{"compound": "trigonal germanium(II) chloride", "space_group": "P-3, trigonal", "method": "r2SCAN+rVV10", "formation energy from the elements [eV per atom]": -0.91}
{"compound": "orthorhombic CaPa2N4", "space_group": "Cmcm, orthorhombic", "method": "r2SCAN, of the electrons alone, at long wavelengths", "refraction index": 2.797, "refractive index anisotropy (Δn)": 0.087}
{"compound": "hexagonal Ba2InAlO5", "space_group": "P63/mmc, hexagonal", "observed": "volume 15.78 Å³/atom (diffraction)", "method": "r2SCAN meta-GGA", "V/N [Å3/atom]": 16.3}
{"compound": "CsI", "space_group": "Fm-3m", "observed": "CsI (Pm-3m): band gap 6.4 eV", "method": "DD-r2SCANH with spin-orbit coupling", "computed bandgap [eV]": 6.27}
{"compound": "tetragonal RbVNF3", "space_group": "P4mm, tetragonal", "method": "an independent-particle absorption spectrum (r2SCAN, shifted to HSE06's gap)", "electronic contribution to the relative permittivity at the independent-particle level": 2.76, "Abbe coefficient": 36.9, "polarization-dependent absorption edge shift [eV]": 0.55, "computed absorption onset relative to the band gap [eV]": 2.15}
{"compound": "tetragonal CaIn2Te4", "space_group": "I-42m, tetragonal", "method": "r2SCAN+rVV10", "computed bandgap [eV]": 1.12}
{"compound": "AcNiGe3", "space_group": "I4mm", "method": "phonons alone in r2SCAN, at 300 K", "electron MFP at 300 K from r²SCAN [nm]": 14.4}
{"compound": "orthorhombic cesium aluminum chloride", "space_group": "Pnma, orthorhombic", "method": "HSE06 hybrid DFT", "computed bandgap [eV]": 6.98}
{"compound": "cubic Ca3SbP", "space_group": "Pm-3m, cubic", "method": "r2SCAN+rVV10", "mass density [g/cc]": 2.95, "E_hull (compound itself excluded from the hull) [meV atom⁻¹]": 123, "cohesive energy of the solid [eV per atom]": 3.76}
{"compound": "orthorhombic Li2Al3O4N", "space_group": "Cmc21, orthorhombic", "method": "time-dependent r2SCAN", "position of the main maximum of −Im(1/ε) in TD-DFT [eV]": 22.4}
{"compound": "tetragonal ScZrCd", "space_group": "I4mm, tetragonal", "method": "DFT (PBEsol)", "line resistivity at 8 nm linewidth and 300 K (square cross-section) [uOhm cm]": 53.4}
{"compound": "monoclinic Nb2S4IBr3", "space_group": "Cm, monoclinic", "method": "r2SCAN+rVV10", "energy separation between the highest and second-highest valence bands at the VBM k-point [eV]": 0.50, "smallest splitting between the lowest and next conduction bands near the conduction band minimum [eV]": 0.23, "minimum splitting between the top two valence bands near the VBM [eV]": 0.39, "mean in-plane effective mass of holes mh* [m_0]": 0.55}
{"compound": "tetragonal LiSrPd", "space_group": "P4/nmm, tetragonal", "method": "r2SCAN meta-GGA", "mass density [g/cc]": 4.70, "E_hull (compound itself excluded from the hull) [meV atom⁻¹]": -3, "cohesive energy of the solid [eV per atom]": 2.92, "density of states at the Fermi energy [per eV per atom]": 0.39}
{"compound": "tetragonal Tl2HgI4", "space_group": "I-42m, tetragonal", "method": "r2SCAN+rVV10", "computed bandgap [eV]": 1.85}
{"compound": "orthorhombic KBaP", "space_group": "Pnma, orthorhombic", "method": "r2SCAN+rVV10", "static relative permittivity": 9.7}
{"compound": "tetragonal CsLi2BN2", "space_group": "I4/mmm, tetragonal", "method": "DFT (PBEsol)", "magnetic moment [Bohr magnetons per atom]": 0.00}
{"compound": "rhombohedral antimony(III) iodide", "observed": "volume 42.20 Å³/atom (diffraction)", "method": "r2SCAN+D4", "V/N [Å3/atom]": 42.2}
{"compound": "hexagonal CsBaSb", "space_group": "P63/mmc, hexagonal", "system": "element: Ba", "method": "r2SCAN+rVV10, harmonic", "r2SCAN+vdW rms vibrational amplitude of Ba per Cartesian direction at 298 K [Å]": 0.134}
{"compound": "orthorhombic antimony selenide iodide", "space_group": "Pnma, orthorhombic", "observed": "formation enthalpy -22.3 kcal/mol, or -0.322 eV/atom (vapour pressure measurement)", "method": "optB86b-vdW", "formation energy from the elements [eV per atom]": -0.33}
{"compound": "arsenopyrite-type RuSbTe", "method": "r2SCAN+rVV10", "V/N [Å3/atom]": 22.1}
{"compound": "monoclinic LiZnI5", "space_group": "Cm, monoclinic", "method": "HSE06 hybrid DFT", "computed bandgap [eV]": 2.13}
{"compound": "tetragonal tellurium(IV) iodide", "space_group": "I4/mmm, tetragonal", "observed": "TeI4 (orthorhombic, Pnma): density 5.05 g/cm³ (298 K)", "method": "r2SCAN+rVV10", "mass density [g/cc]": 5.19, "E_hull (compound itself excluded from the hull) [meV atom⁻¹]": 146, "cohesive energy of the solid [eV per atom]": 1.65, "density of states at the Fermi energy [per eV per atom]": 0.55}
{"compound": "monoclinic neodymium pyrosilicate", "space_group": "P21/c, monoclinic", "method": "r2SCAN meta-GGA", "remark": "4f levels left out", "computed bandgap [eV]": 5.23}
{"compound": "orthorhombic thallium lead triiodide", "space_group": "Cmcm, orthorhombic", "method": "a symmetry test for piezoelectricity", "largest ratio of the squared effective piezoelectric coefficient e31,f to the absolute permittivity [GPa]": 0.0, "hydrostatic piezoelectric coefficient dh [pC/N]": 0.0, "maximum shear piezoelectric coefficient [pC/N]": 0.0, "highest piezoelectric coupling k² for thickness-shear vibration [%]": 0.0}
{"compound": "KCuThTeS2", "space_group": "Cmcm", "method": "r2SCAN meta-GGA", "mass density [g/cc]": 4.91, "E_hull (compound itself excluded from the hull) [meV atom⁻¹]": 9, "cohesive energy of the solid [eV per atom]": 4.66}
{"compound": "hexagonal beryllium diboride", "space_group": "P6/mmm, hexagonal", "method": "linear response in PBEsol", "EPC constant λ": 1.00}
{"compound": "rhombohedral Hf2BCl2", "space_group": "R-3m, rhombohedral", "method": "r2SCAN+rVV10", "V/N [Å3/atom]": 18.6}
{"compound": "orthorhombic SiS2", "space_group": "Ibam", "method": "an independent-particle absorption spectrum (r2SCAN+rVV10, shifted to HSE06's gap)", "double refraction for 589 nm light": 0.215, "real part of the complex refractive index at 589 nm": 2.13, "computed absorption onset relative to the band gap [eV]": 0.74}
{"compound": "K3Ag3P2", "space_group": "R-3m", "method": "r2SCAN meta-GGA", "magnetic moment [Bohr magnetons per atom]": 0.00}
{"compound": "orthorhombic CrTe2Cl", "space_group": "Cmcm, orthorhombic", "method": "r2SCAN+rVV10", "mass density [g/cc]": 5.04, "E_hull (compound itself excluded from the hull) [meV atom⁻¹]": 21, "cohesive energy of the solid [eV per atom]": 3.22, "density of states at the Fermi energy [per eV per atom]": 0.02}
{"compound": "Y2CuAl", "space_group": "Fm-3m", "method": "r2SCAN meta-GGA", "energy width of the hyperbolic regime [eV]": 0.00, "C* value in CIELAB colour space": 3, "perceptual lightness L*": 74, "a* value": 3, "CIELAB b*": 1, "lowest plasma energy Ep over electric-field directions [eV]": 3.07}
{"compound": "Mg2Pt3O8", "space_group": "R-3m", "method": "r2SCAN meta-GGA", "formation energy from the elements [eV per atom]": -1.34}